Simulation summary

## YSiGeNbO8 [I-4m2]
LDA results
crystal density: 5.098 g/cc
mean nearest-neighbour distance: 1.752 Å
a-axis lattice constant: 6.663 Å
c lattice constant: 6.024 Å
mean bond length between the Y site and its 8 nearest neighbours: 2.271 Å

## Hf2ZrCa3O9 [P4/mmm]
PBEsol results
crystal density: 5.800 g/cc
mean nearest-neighbour distance: 2.207 Å
a-axis lattice constant: 4.081 Å
c lattice constant: 12.25 Å
mean bond length between the Ca site and its 12 nearest neighbours: 2.886 Å

## Sc2Pb2Se5 [P-3m1]
rev-vdW-DF2 results
crystal density: 6.275 g/cc
mean nearest-neighbour distance: 2.826 Å
a-axis lattice constant: 4.051 Å
c lattice constant: 16.74 Å
mean bond length between the Sc site and its 6 nearest neighbours: 2.768 Å

## cuprite Cu2O, (001) plane strained biaxially by +1.2%
r²SCAN results
crystal density: 6.140 g/cc
mean nearest-neighbour distance: 1.846 Å
minimum first-shell distance around Cu: 1.846 Å
d_max from Cu to its first coordination shell: 1.846 Å
strain component in the direction normal to (001): -2.047 %
expt.: unstrained Cu2O (Pn-3m): density 6.14 g/cm³ (298 K)

## AlSi2NbO8 [I-4m2]
PBE results
crystal density: 4.242 g/cc
mean nearest-neighbour distance: 1.692 Å
a-axis lattice constant: 6.295 Å
c lattice constant: 6.007 Å
mean bond length between the Al site and its 8 nearest neighbours: 2.122 Å

## VW2N3 [Immm]
PBEsol results
remark: not the ground state
crystal density: 13.25 g/cc
mean nearest-neighbour distance: 2.075 Å
a-axis lattice constant: 2.860 Å
b-axis lattice constant: 4.206 Å
c lattice constant: 9.601 Å
mean bond length between the W site and its 6 nearest neighbours: 2.176 Å

## AgCo [P-3m1]
PBE results
crystal density: 9.567 g/cc
mean nearest-neighbour distance: 2.563 Å
a-axis lattice constant: 2.731 Å
c lattice constant: 8.967 Å
mean bond length between the Ag site and its 12 nearest neighbours: 2.814 Å

## NbSnPb2O6 [P4/mmm]
PBEsol results
crystal density: 8.831 g/cc
mean nearest-neighbour distance: 2.182 Å
a-axis lattice constant: 4.079 Å
c lattice constant: 8.160 Å
mean bond length between the Sn site and its 6 nearest neighbours: 2.064 Å

## AlBP2 [Pmn21]
PBEsol results
crystal density: 2.667 g/cc
mean nearest-neighbour distance: 2.066 Å

## ZrSi3C2Ge2 [P3m1]
rVV10 results
crystal density: 4.571 g/cc
mean nearest-neighbour distance: 2.136 Å
a-axis lattice constant: 3.247 Å
c lattice constant: 13.72 Å
avg. 1NN shell distance (Zr site): 2.280 Å

## Mg2AsBr [R3m]
PBE results
crystal density: 2.820 g/cc
mean nearest-neighbour distance: 2.581 Å
a-axis lattice constant: 4.410 Å
c lattice constant: 21.34 Å
mean bond length between the Br site and its 4 nearest neighbours: 2.915 Å

## W2TeO9 [P-3m1]
PBEsol results
crystal density: 6.465 g/cc
mean nearest-neighbour distance: 1.897 Å
a-axis lattice constant: 5.370 Å
c lattice constant: 6.574 Å
mean bond length between the Te site and its 6 nearest neighbours: 1.898 Å

## wurtzite CuCl
PBE results
crystal density: 4.110 g/cc
mean nearest-neighbour distance: 2.334 Å
a-axis lattice constant: 3.821 Å
c lattice constant: 6.326 Å
mean bond length between the Cl site and its 4 nearest neighbours: 2.351 Å
expt.: a = 3.91, c = 6.42 Å (high-temperature form, above 412 C); CuCl (phase not stated): density 4.14 g/cm³ (cubic crystals)

## sinoite (Si2N2O)
PBEsol results
crystal density: 2.775 g/cc
mean nearest-neighbour distance: 1.670 Å
a-axis lattice constant: 8.925 Å
b-axis lattice constant: 5.520 Å
c lattice constant: 4.867 Å
mean bond length between the N site and its 3 nearest neighbours: 1.731 Å
expt.: density 2.84 g/cm³ (sinoite), a = 8.891, b = 5.478, c = 4.83 Å (diffraction, on the paper's own axes)

## beta-quartz SiO2, under an applied pressure of 9 GPa
PBEsol results
crystal density: 2.555 g/cc
mean nearest-neighbour distance: 1.596 Å
shortest distance between silicon and a neighbouring atom: 1.596 Å
expt.: SiO2 (β-quartz, P6222) at ambient pressure: density 2.533 g/cm³

## SnSiO4 [C2221]
PBE results
crystal density: 3.343 g/cc
mean nearest-neighbour distance: 1.693 Å
a-axis lattice constant: 7.432 Å
b-axis lattice constant: 7.443 Å
c lattice constant: 7.571 Å
mean bond length between the Sn site and its 4 nearest neighbours: 1.957 Å

## MoReO6 [P4mm]
PBEsol results
crystal density: 5.814 g/cc
mean nearest-neighbour distance: 1.841 Å
a-axis lattice constant: 5.330 Å
c lattice constant: 3.801 Å
mean bond length between the Re site and its 5 nearest neighbours: 1.863 Å

## NiTmP [F-43m]
PBEsol results
crystal density: 8.568 g/cc
mean nearest-neighbour distance: 2.534 Å
a-axis lattice constant: 5.853 Å
mean bond length between the P site and its 4 nearest neighbours: 2.534 Å

## Zn2MgO3 [P-3m1]
PBEsol results
crystal density: 5.859 g/cc
mean nearest-neighbour distance: 2.118 Å

## SnMgBi2O6 [P4/mmm]
PBEsol results
crystal density: 8.709 g/cc
mean nearest-neighbour distance: 2.105 Å
a-axis lattice constant: 3.951 Å
c lattice constant: 8.025 Å
mean bond length between the Bi site and its 12 nearest neighbours: 2.817 Å

## In2Al2As3Bi [Pm]
r²SCAN results
crystal density: 5.371 g/cc
mean nearest-neighbour distance: 2.536 Å
a-axis lattice constant: 6.057 Å
b-axis lattice constant: 4.284 Å
c lattice constant: 8.546 Å
conventional unit-cell parameter β: 90.28 degrees

## SnInMgAu2 [P-6m2]
PBEsol results
crystal density: 9.829 g/cc
mean nearest-neighbour distance: 2.756 Å
a-axis lattice constant: 4.401 Å
c lattice constant: 13.13 Å
mean bond length between the Mg site and its 7 nearest neighbours: 2.901 Å

## ordered Si0.5Ge0.5 [P63/mmc], under an applied pressure of 2 GPa
r²SCAN results
crystal density: 4.819 g/cc
mean nearest-neighbour distance: 2.591 Å
shortest distance between silicon and a neighbouring atom: 2.591 Å

## Zn2SSe [P3m1]
PBE results
crystal density: 4.587 g/cc
mean nearest-neighbour distance: 2.391 Å
a-axis lattice constant: 3.948 Å
c lattice constant: 6.485 Å
mean bond length between the Zn site and its 4 nearest neighbours: 2.423 Å

## AlGaP2 [Pmmn]
PBEsol results
crystal density: 4.044 g/cc
mean nearest-neighbour distance: 2.516 Å
a-axis lattice constant: 3.585 Å
b-axis lattice constant: 5.038 Å
c lattice constant: 7.214 Å
mean bond length between the Al site and its 6 nearest neighbours: 2.516 Å

## NbZrPb2O6 [P4/mmm]
PBEsol results
crystal density: 8.415 g/cc
mean nearest-neighbour distance: 2.198 Å
a-axis lattice constant: 4.093 Å
c lattice constant: 8.179 Å
mean bond length between the Nb site and its 6 nearest neighbours: 2.027 Å

## Al6N5P [P3m1]
PBEsol results
crystal density: 3.097 g/cc
mean nearest-neighbour distance: 1.933 Å
a-axis lattice constant: 3.203 Å
c lattice constant: 15.86 Å
avg. 1NN shell distance (Al site): 1.923 Å

## Sn4AgAuNi4 [Pm]
LDA results
crystal density: 10.46 g/cc
mean nearest-neighbour distance: 2.540 Å
a-axis lattice constant: 5.243 Å
b-axis lattice constant: 4.225 Å
c lattice constant: 7.267 Å
conventional unit-cell parameter β: 90.09 degrees

## Cu3Ba2O4Cl2 [I4/mmm]
LDA results
crystal density: 5.005 g/cc
mean nearest-neighbour distance: 2.256 Å
a-axis lattice constant: 5.410 Å
c lattice constant: 13.61 Å
mean bond length between the Ba site and its 4 nearest neighbours: 2.736 Å
expt.: a = 5.514, c = 13.824 Å (polycrystal, 298 K, XRD Rietveld refinement)

## perovskite FeKF3
PBE results
remark: not the ground state
crystal density: 3.510 g/cc
mean nearest-neighbour distance: 2.251 Å
a-axis lattice constant: 4.158 Å
mean bond length between the Fe site and its 6 nearest neighbours: 2.079 Å
expt.: a = 4.121 Å (cubic perovskite)

## Mg3CdS3Se [P3m1]
PBEsol results
crystal density: 3.125 g/cc
mean nearest-neighbour distance: 2.465 Å
a-axis lattice constant: 4.087 Å
c lattice constant: 13.24 Å
mean bond length between the Mg site and its 4 nearest neighbours: 2.481 Å

## TiZrSn2O6 [R3m]
PBE results
crystal density: 5.631 g/cc
mean nearest-neighbour distance: 2.016 Å
a-axis lattice constant: 5.778 Å
c lattice constant: 14.46 Å
shortest distance between tin and a neighbouring atom: 2.256 Å